{"formula": "CGe₂Si₅", "sg": "I4̄2m, #121", "xc": "r2SCAN meta-GGA", "volume [Å³ per atom]": 17.7}
{"formula": "AlSb (aluminum antimonide)", "sg": "F4̄3m, #216", "case": "biaxially strained by -2% in the (111) plane", "xc": "PBEsol+SOC", "volume [Å³ per atom]": 28.5, "lab value": "unstrained AlSb (F-43m): volume 28.86 Å³/atom (diffraction)"}
{"formula": "Rb₃WO₃F₃", "sg": "R3, #146", "xc": "DFT-LDA", "volume [Å³ per atom]": 17.7}
{"formula": "Zn₃PdAg", "sg": "C2/c, #15", "xc": "PET-OMAD-S (machine-learned potential)", "volume [Å³ per atom]": 14.4}